Computed values

* ordered NiGe1.5Si0.5 (Aem2), at p = 6 GPa: r2SCAN meta-GGA density of states within about 0.4 eV of the Fermi energy 0.325 states/eV per atom
* CoNiAs (P-62m): DFT-LDA density of states within about 0.2 eV of the Fermi energy 0.767 states/eV per atom
* PdF2 (Fm-3m): r2SCAN meta-GGA density of states within about 0.2 eV of the Fermi energy 1.873 states/eV per atom, Fermi-surface average of vF 1.658 10⁵ m/s, E − E_rutile 244.8 meV per atom
* Mn2Pd3Al (P4mm), spins antiparallel between neighbouring (110) planes: MS-PBEl density of states within about 0.4 eV of the Fermi energy 0.521 states/eV per atom, largest atomic spin magnetic moment 4.080 Bohr magnetons
* chalcopyrite silver aluminum sulfide, ε_biax = -2% in the (100) plane: AM05 E(ε) − E(0) 3.728 meV per atom, average in-plane stress (tensile positive) -1.400 GPa
* Pd5RhCo10 (C222): PET-OMat-S (machine-learned potential) incompressibility 150 GPa
* Zr5Al2C2N (R-3m): PET-OMat-S (machine-learned potential) E_form -0.9 eV/atom
* MgTl2CdF6 (P4/mmm), at 3 GPa: HSE06 hybrid DFT calculated smallest direct gap 5.112 eV, directionally averaged hole effective mass (harmonic mean) 1.665 m₀
* Sn3GeTe4 (Fmmm): DFT (PBEsol) ΔE relative to the P2/c configuration 6.741 meV per atom
* U2RhIn8 (P4/mmm): DFT (PBEsol) (remark: not the ground state) net magnetization 0.4 Bohr magnetons per atom
* C2H2Cl4 (P2_1/c): PBEsol+D3 calculated smallest direct gap 4.949 eV
* FePd4Co4 (C2/m): HSE06 hybrid DFT (remark: doubtful: it includes the strain energy of another functional's geometry) E_form -0.3 eV/atom
* LiVRuSi (F-43m): SG4 G_Hill 102.5 GPa, isotropic Young's modulus in the Voigt–Reuss–Hill (VRH) scheme 261.5 GPa, elastic modulus C11 276.3 GPa, elastic modulus C12 153.4 GPa, elastic modulus C44 144.4 GPa, νH 0.276
* magnesium pyrovanadate (C2/m): DFT (PBEsol) E_form -2.6 eV/atom; vs lab value: Mg2V2O7 (phase not stated): formation enthalpy -2842.2 kJ/mol (298 K)
* CrAl3 (I4/mmm): HSE06 hybrid DFT (remark: not the ground state) mean atomic volume 15 Å3/atom
* aluminum phosphate (P6_222): DFT (PBEsol) electron effective mass 0.54 m₀
* LaBi2O4I (P4/mmm): WC (remark: doubtful: it includes the strain energy of another functional's geometry) E_form -2.0 eV/atom
* zinc diarsenide (Pna2_1): MACE-MPA-0 (machine-learned potential) mean atomic volume 24 Å3/atom; vs lab value: ZnAs2 (P21/c): volume 23.29 Å³/atom (diffraction)
* cubic double perovskite BYNO, ε_biax = +1.6% in the (001) plane: r2SCAN meta-GGA calculated bandgap energy 3.4 eV; vs lab value: unstrained Ba2YNbO6 (Fm-3m): band gap 3.8 eV (powder, diffuse reflectance)
* NbRu5CuAl5 (I-4m2): DFT (PBEsol) incompressibility 211 GPa
* C4H6N4O3Se2 (P-1), ε_biax = -0.8% in the (100) plane: r2SCAN+D3(BJ) mean atomic volume 11 Å3/atom
* Cd3Hg2S5 (Imm2): DFT-LDA electron effective mass 0.05 m₀
* Pt5SSe4Te5 (P3m1): HSE06 hybrid DFT density of states within about 0.4 eV of the Fermi energy 0.271 states/eV per atom
* Sc6CoNi (Pmmm): PET-OMat-S (machine-learned potential) E_form -0.2 eV/atom
* VMoBr6 (R-3): DFT (PBEsol) net magnetization 0.6 Bohr magnetons per atom
* C7H4BrNO (P2_1): HSE06+D3 mean atomic volume 12 Å3/atom; vs lab value: volume 11.71 Å³/atom (100 K, diffraction)
* CdSn4Te5 (I4/mmm): PET-MAD-S 1.6 (machine-learned potential) lowest ω_opt(Γ) (< 0 if imaginary) -27.96 cm-1
* BaPt3Cu2 (P6/mmm), +2.4% uniaxial strain along [0001], other dimensions held: DFT (PBEsol) density of states within about 0.2 eV of the Fermi energy 0.469 states/eV per atom, E(ε) − E(0) 5.901 meV per atom, longitudinal stress in uniaxial tension (+) or compression (−) 5.571 GPa
* MnFe2Si (Fm-3m), ε_biax = -1% in the (001) plane: CHGNet 0.3.0 (machine-learned potential) mean atomic volume 11 Å3/atom; vs lab value: unstrained MnFe2Si (Fm-3m): volume 10.92 Å³/atom (diffraction)
* C18H10Cl2O2S2 (P-1), uniaxial [100] strain of -3.6%: optB88-vdW (remark: doubtful) electron effective mass 8.37 m₀
* brookite TiO2 (Pbca), +0.75% uniaxial strain along [100]: B3PW91 calculated bandgap energy 4.0 eV; vs lab value: unstrained TiO2 (brookite, Pbca): band gap 3.0 eV
* ordered Hg0.25Zn0.75Se0.5Te0.5 (R3m): HSE06 hybrid DFT calculated bandgap energy 0.5 eV